DFT results

compound & symmetry & system & functional & remark & result & lab value \\
\hline
monoclinic O$_{4}$Y$_{2}$ & C2/m & - & r2SCAN+rVV10 & - & formation energy -3.30 eV/atom & - \\
trigonal Fe$_{2}$Si$_{3}$Y & P$\bar{3}$m1 & - & DFT-PBEsol & - & shear modulus 86 GPa; Young's modulus 217 GPa & - \\
MnU4N8 & P4/mmm & - & DFT (r2SCAN) & - & density 11.78 g/cm³; energy above competing phases 38 meV/atom; cohesive energy 6.34 eV/atom & - \\
(001) tetragonal As$_{3}$GeHf$_{2}$ surface & P$\bar{4}$m2 & slab: large & RPBE & - & adsorption energy of H by RPBE -0.31 eV; adsorption energy of S by RPBE -0.72 eV; adsorption energy of H less that of S by RPBE 0.41 eV & - \\
monoclinic Ga$_{2}$Se$_{5}$ & C2/m & - & r2SCAN+rVV10 & no self-trapped carrier was found & hole self-trapping energy 0.00 eV & - \\
orthorhombic O$_{5}$SSn & Pnna & - & hybrid DFT (HSE06) & - & magnetic moment 0.00 μB/atom & - \\
TiSn2O4 & P42/mbc & - & hybrid DFT (HSE06) & - & calculated band gap 2.05 eV & optical gap = 1.5 eV (roughly, the onset of the photovoltage, at an unstated temperature, by surface photovoltage spectroscopy, on a powder) \\
monoclinic In$_{3}$Se$_{2}$Te$_{2}$ & C2/m & point defect $\mathrm{V_{Te}}$[0], under tellurium-rich conditions & r2SCAN+rVV10 & - & formation energy 1.53 eV & - \\
Nb2SiS6 & P-3m1 & - & r2SCAN+rVV10 & - & volume 19.1 Å³/atom & - \\
tetragonal Ir$_{4}$Sn$_{6}$Sr & I$\bar{4}$2m & point defect $\mathrm{V_{Sr}}$[0] & DFT (r2SCAN) & - & change of the net moment by a vacancy 0.00 μB & - \\
tetragonal CuNiZn$_{2}$ & I4/mmm & - & DFT (r2SCAN) & - & magnetic moment 0.00 μB/atom & - \\
monoclinic BaFMgO$_{4}$P & P2$_{1}$/c & - & hybrid DFT (HSE06) & - & calculated least direct gap 6.84 eV & - \\